At the PBE level, Ca2Mg4AsBi3 (space group Cm) (-2.4% uniaxial strain along [001]) shows a lattice parameter a of 17.21 Å, a unit-cell edge length b of 4.723 Å, a cell parameter along the c axis of 7.922 Å, a theoretical density of 5.113 g/cc, an average nearest-neighbor distance of 2.880 Å and a minimum distance from As to its nearest neighbors of 2.685 Å.

According to PBE, Ca5 Ni2 Sb6 (space group Pbam, orthorhombic) has a lattice parameter a of 12.50 Å, a unit-cell edge length b of 13.60 Å and a cell parameter along the c axis of 4.315 Å.

According to PBE, Cr1 F6 K2 Mg1 (space group I4/mmm, tetragonal) (at 10 GPa) has a lattice parameter a of 5.503 Å, a cell parameter along the c axis of 8.330 Å, a theoretical density of 3.535 g/cc, an average nearest-neighbor distance of 2.098 Å, a minimum distance from Mg to its nearest neighbors of 1.921 Å and a maximum distance from Mg to its first-shell neighbors of 1.937 Å.

At the PBEsol level, LiCrPBr (space group P3m1) (+1.5% biaxial strain in the (0001) plane) shows a lattice parameter a of 3.572 Å, a cell parameter along the c axis of 6.410 Å, a theoretical density of 3.981 g/cc, an average nearest-neighbor distance of 2.521 Å, a minimum distance from Li to its nearest neighbors of 2.614 Å and a maximum distance from Li to its first-shell neighbors of 2.775 Å.

According to PBE+D3(BJ), ZrTiSe4 (space group P2/m) (+1% biaxial strain in the (100) plane) has a lattice parameter a of 5.894 Å, a unit-cell edge length b of 3.649 Å, a cell parameter along the c axis of 6.328 Å, a theoretical density of 5.551 g/cc, an average nearest-neighbor distance of 2.593 Å and a minimum distance from Se to its nearest neighbors of 2.577 Å.

At the r²SCAN level, Ag4 Au3 In5 (space group Cm, monoclinic) (-2.25% biaxial strain in the (010) plane) shows a lattice parameter a of 9.354 Å, a unit-cell edge length b of 5.849 Å, a cell parameter along the c axis of 9.309 Å, a theoretical density of 11.09 g/cc, an average nearest-neighbor distance of 2.788 Å and a minimum distance from Au to its nearest neighbors of 2.695 Å.

At the PBE level, Ba2 N1 (space group R-3m, rhombohedral) shows a lattice parameter a of 4.024 Å, a cell parameter along the c axis of 22.73 Å, a theoretical density of 4.511 g/cc, an average nearest-neighbor distance of 2.760 Å, a minimum distance from Ba to its nearest neighbors of 2.760 Å and a maximum distance from Ba to its first-shell neighbors of 2.760 Å. Experiment gives it a = 4.029, c = 22.425 Å (293 K).

According to PBEsol, Hf1 Se4 Sn1 (space group P-4m2, tetragonal) (at 0.5 GPa) has a lattice parameter a of 4.545 Å, a cell parameter along the c axis of 7.006 Å, a theoretical density of 7.035 g/cc, an average nearest-neighbor distance of 2.643 Å, a minimum distance from Hf to its nearest neighbors of 2.591 Å and a maximum distance from Hf to its first-shell neighbors of 2.591 Å.

At the PBE level, hexagonal LaCl3 (space group P63/m, hexagonal) shows a lattice parameter a of 7.592 Å, a cell parameter along the c axis of 4.372 Å, a theoretical density of 3.732 g/cc, an average nearest-neighbor distance of 2.957 Å, a minimum distance from Cl to its nearest neighbors of 2.957 Å and a maximum distance from Cl to its first-shell neighbors of 3.477 Å. In experiments on it, a = 7.483, c = 4.375 Å and the density is 3.84 g/cm³ (298 K).

At the PBE level, ordered Ga0.5Al0.5P (space group P-4m2, tetragonal) (+2% biaxial strain in the (001) plane) shows a lattice parameter a of 3.973 Å, a cell parameter along the c axis of 5.400 Å, a theoretical density of 3.091 g/cc, an average nearest-neighbor distance of 2.399 Å, a minimum distance from P to its nearest neighbors of 2.396 Å and a maximum distance from P to its first-shell neighbors of 2.408 Å.

At the PBEsol level, Hf2CN (space group R-3m) shows a lattice parameter a of 3.222 Å, a cell parameter along the c axis of 31.49 Å, a theoretical density of 13.48 g/cc, an average nearest-neighbor distance of 2.255 Å, a minimum distance from C to its nearest neighbors of 2.247 Å and a maximum distance from C to its first-shell neighbors of 2.301 Å.

According to PBE+U, KNa2NiO3 (space group Cmcm) has a lattice parameter a of 10.31 Å, a unit-cell edge length b of 6.506 Å and a cell parameter along the c axis of 6.221 Å.

At the PBE level, YFe3 (space group R-3m) (-2.4% biaxial strain in the (0001) plane) shows a lattice parameter a of 4.968 Å, a cell parameter along the c axis of 24.65 Å, a theoretical density of 7.274 g/cc, an average nearest-neighbor distance of 2.564 Å, a minimum distance from Fe to its nearest neighbors of 2.445 Å and a maximum distance from Fe to its first-shell neighbors of 2.548 Å. When unstrained YFe3 (PuNi3 type, R-3m) is measured, a = 5.133, c = 24.6 Å.

According to PBEsol, Na6 O1 S5 (space group P31m, trigonal) (+1.2% biaxial strain in the (0001) plane) has a lattice parameter a of 7.520 Å, a cell parameter along the c axis of 5.192 Å, a theoretical density of 2.052 g/cc, an average nearest-neighbor distance of 2.275 Å, a minimum distance from Na to its nearest neighbors of 2.325 Å and a maximum distance from Na to its first-shell neighbors of 3.232 Å.

At the PBEsol level, wurtzite InP (space group P63mc, hexagonal) shows a lattice parameter a of 4.142 Å, a cell parameter along the c axis of 6.799 Å, a theoretical density of 4.792 g/cc, an average nearest-neighbor distance of 2.539 Å, a minimum distance from In to its nearest neighbors of 2.539 Å and a maximum distance from In to its first-shell neighbors of 2.547 Å. When InP (F-43m) is measured, the density is 4.787 g/cm³ (300 K). When InP (P63mc) is measured, a = 4.142, c = 6.801 Å (nanostructure, X-ray diffraction).

According to PBEsol, Ge2 Si1 (space group Imm2, orthorhombic) (at 8 GPa) has a lattice parameter a of 3.842 Å, a unit-cell edge length b of 11.50 Å, a cell parameter along the c axis of 5.416 Å, a theoretical density of 4.810 g/cc, an average nearest-neighbor distance of 2.338 Å and a minimum distance from Ge to its nearest neighbors of 2.330 Å.

According to PBEsol, Cu (space group Fm-3m) has a lattice parameter a of 3.571 Å, a theoretical density of 9.267 g/cc and an average nearest-neighbor distance of 2.525 Å. Measurements on Cu (Fm-3m) find a = 3.615 Å (polycrystal, electropolished, commercial-purity copper M1, X-ray diffraction) and a density of 8940 kg/m³, or 8.94 g/cm³ (annealed).

According to PBEsol, delta-AuSn (space group P63/mmc) has a lattice parameter a of 4.334 Å, a cell parameter along the c axis of 5.531 Å, a theoretical density of 11.65 g/cc and an average nearest-neighbor distance of 2.812 Å. Measurements on it find a = 4.322, c = 5.523 Å (NiAs type, 298 K) and a density of 11.833 g/cm³ (287.8 K, specific gravity of alloy at this composition).

At the PBEsol level, GeSi5N8 (space group Pm) (+1% biaxial strain in the (001) plane) shows a lattice parameter a of 7.755 Å, a unit-cell edge length b of 2.968 Å, a cell parameter along the c axis of 7.677 Å, a theoretical density of 3.536 g/cc, an average nearest-neighbor distance of 1.746 Å and a minimum distance from Ge to its nearest neighbors of 1.806 Å.

At the r²SCAN level, Ti3Mo3C2N4 (space group P-3m1) shows a lattice parameter a of 2.937 Å, a cell parameter along the c axis of 16.31 Å, a theoretical density of 6.968 g/cc and an average nearest-neighbor distance of 2.161 Å.

According to PBE+U, Cr1 I6 O18 Rb2 (space group P-1, triclinic) has a lattice parameter a of 7.720 Å, a unit-cell edge length b of 7.803 Å and a cell parameter along the c axis of 7.810 Å.

At the PBE level, ordered Ge1.5Si1.5N4 (space group C2, monoclinic) shows a lattice parameter a of 9.462 Å, a unit-cell edge length b of 6.709 Å, a cell parameter along the c axis of 6.644 Å, a theoretical density of 4.567 g/cc, an average nearest-neighbor distance of 1.779 Å and a cell angle beta (conventional cell) of 134.4 deg.

According to PBE, ZrNb2V3N6 (space group P3m1) (+1% uniaxial strain along [0001]) has a lattice parameter a of 2.917 Å, a cell parameter along the c axis of 16.24 Å, a theoretical density of 7.131 g/cc, an average nearest-neighbor distance of 2.141 Å, a minimum distance from N to its nearest neighbors of 2.078 Å and a maximum distance from N to its first-shell neighbors of 2.512 Å.

According to PBEsol, ordered In0.6Ga0.4Sb (space group R3m, rhombohedral) has a lattice parameter a of 4.497 Å, a cell parameter along the c axis of 55.19 Å, a theoretical density of 5.632 g/cc, an average nearest-neighbor distance of 2.719 Å, a minimum distance from In to its nearest neighbors of 2.786 Å and a maximum distance from In to its first-shell neighbors of 2.821 Å.